{"formula": "monoclinic Si4Ti3W", "sg": "Pm", "case": "+0.5% uniaxial strain along [100]", "xc": "PBEsol", "a [Å]": 4.947, "unit-cell edge length b [Å]": 3.650, "cell parameter along the c axis [Å]": 6.333, "ρ [g cm⁻³]": 6.385, "mean nearest-neighbor separation [Å]": 2.460, "minimum first-shell coordination distance d_min of Si [Å]": 2.388}
{"formula": "tetragonal O3Y2", "sg": "P-421c", "case": "+2.4% biaxial strain in the (110) plane, other dimensions held", "xc": "r2SCAN", "computed E_gap [eV]": 3.7, "expt.": "unstrained O3Y2 (Ia-3): band gap 5.6 eV (approximate value)"}
{"formula": "MnNbAs2", "sg": "P-3m1", "xc": "PBEsol", "magnetic moment per atom [Bohr magnetons per atom]": 0.8}
{"formula": "hexagonal BrI2Tl3", "sg": "P-6m2", "xc": "MS2", "atomic volume [Å3/atom]": 40}
{"formula": "Ta6AlGeC4", "sg": "P-6m2", "xc": "PET-OMAD-S (machine-learned potential)", "G_VRH [GPa]": 111.4, "E_VRH [GPa]": 285.1, "elastic tensor component C11 [GPa]": 331.9, "elastic tensor component C12 [GPa]": 122.9, "elastic tensor component C13 [GPa]": 178.6, "elastic tensor component C33 [GPa]": 319.5}
{"formula": "tetragonal Pb2SSe", "sg": "P4/mmm", "xc": "r2SCAN", "atomic volume [Å3/atom]": 28}
{"formula": "trigonal AlAsInSb", "sg": "P3m1", "case": "+1.5% biaxial strain in the (10-10) plane", "xc": "r²SCAN+D4", "atomic volume [Å3/atom]": 29}
{"formula": "monoclinic Al6N8SnZn", "sg": "Pm", "case": "-4.5% uniaxial strain along [010], other dimensions held", "xc": "PBE", "computed direct gap E_g,dir [eV]": 2.164}
{"formula": "tetragonal CoHfNiSi2", "sg": "I-4m2", "case": "+1.2% shear strain between [001] and [110]", "xc": "PBEsol", "mean nearest-neighbor separation [Å]": 2.350, "minimum first-shell coordination distance d_min of Si [Å]": 2.229, "distance from silicon to the furthest atom in its first coordination sphere [Å]": 2.296}
{"formula": "trigonal Al3Ga2InN6", "sg": "P3m1", "case": "-0.8% biaxial strain in the (10-10) plane", "xc": "r2SCAN", "remark": "without LO-TO splitting", "top zone-centre optical mode [cm^-1]": 850}
{"formula": "zincblende HfN", "xc": "LDA", "computed E_gap [eV]": 0.0, "expt.": "HfN (Fm-3m): band gap 0 eV (a metal, no gap)"}
{"formula": "monoclinic BMgNaO3", "sg": "C2/c", "case": "-1% uniaxial strain along [100]", "xc": "PBE", "atomic volume [Å3/atom]": 10, "expt.": "unstrained BMgNaO3 (C2/c): volume 10.02 Å³/atom (295 K, diffraction)"}
{"formula": "Al7PAs6", "sg": "R3m", "xc": "PBE", "directional harmonic mean hole mass ⟨1/m_h*⟩⁻¹ [mₑ]": 0.256}
{"formula": "2H-GeSi", "case": "+2% uniaxial strain along [1-100]", "xc": "PW91", "energy difference ΔE with respect to the unstrained lattice [meV/atom]": 3.900, "uniaxial stress (+ tensile, − compressive) [GPa]": 2.823}
{"formula": "orthorhombic PdSb4", "sg": "Ccce", "xc": "PBE", "density of states N(E) averaged over approximately E_F ± 0.2 eV [states/eV per atom]": 0.621}
{"formula": "MoAg", "sg": "Cmmm", "case": "+2.4% biaxial strain in the (010) plane", "xc": "PBE", "density of states N(E) averaged over approximately E_F ± 0.2 eV [states/eV per atom]": 0.668, "mean Fermi velocity ⟨v_F⟩ [10⁵ m/s]": 5.595}
{"formula": "GaAlSb2", "sg": "Cm", "case": "+2.4% uniaxial strain along [100]", "xc": "PBEsol", "remark": "doubtful", "CBM effective mass [mₑ]": 0.04}
{"formula": "CrB-type SiSr", "case": "+2.4% biaxial strain in the (100) plane", "xc": "LDA", "density of states N(E) averaged over approximately E_F ± 0.2 eV [states/eV per atom]": 0.393}
{"formula": "tetragonal FH2In", "sg": "P4/mmm", "case": "-0.5% biaxial strain in the (001) plane", "xc": "rSCAN", "density of states N(E) averaged over approximately E_F ± 0.2 eV [states/eV per atom]": 0.058}
{"formula": "tetragonal HfMoN2", "sg": "P4/mmm", "xc": "PBE", "atomic volume [Å3/atom]": 11}
{"formula": "hexagonal BN", "sg": "P-6m2", "xc": "GFN1-xTB (tight binding)", "lowest ω_opt(Γ) (< 0 if imaginary) [cm^-1]": 11.80}
{"formula": "demicheleite-(Br) (BiBrS)", "sg": "Pnma", "case": "-1.5% biaxial strain in the (100) plane", "xc": "PBE+D3", "energy difference ΔE with respect to the unstrained lattice [meV/atom]": 2.619, "average in-plane stress (tensile positive) [GPa]": -1.034}
{"formula": "orthorhombic AgCuInIr", "sg": "Pmmm", "case": "-0.75% biaxial strain in the (001) plane", "xc": "r2SCAN", "density of states N(E) averaged over approximately E_F ± 0.2 eV [states/eV per atom]": 0.254, "mean Fermi velocity ⟨v_F⟩ [10⁵ m/s]": 7.234, "energy difference ΔE with respect to the unstrained lattice [meV/atom]": 1.495, "average in-plane stress (tensile positive) [GPa]": -1.964}
{"formula": "orthorhombic MoO6W", "sg": "Amm2", "case": "-1% biaxial strain in the (001) plane", "xc": "PBE", "energy difference ΔE with respect to the unstrained lattice [meV/atom]": 2.382, "average in-plane stress (tensile positive) [GPa]": -2.635}